Computed values

B4Co2FeNi (Amm2, orthorhombic), uniaxial strain ε = +2.4% along [001] by PBEsol -> total magnetic moment per atom 0.04 Bohr magnetons per atom
NbSe4W, atomically thin sheet by r2SCAN -> E_vac − EF 5.48 eV
CaF2 (Fm-3m), +1% biaxial strain in the (111) plane by LDA -> hole effective mass mh* harmonically averaged over directions 1.822 m_0, strain energy per atom 1.125 meV per atom, average in-plane stress (tensile positive) 1.495 GPa
2H-AlN, biaxially strained by +2% in the (0001) plane by r2SCAN (remark: without LO-TO splitting) -> highest phonon wavenumber at q = 0 (without LO–TO splitting) 725 cm-1; vs observed: AlN (F-43m): highest zone-centre phonon 646 cm⁻¹ (film, infrared spectroscopic ellipsometry)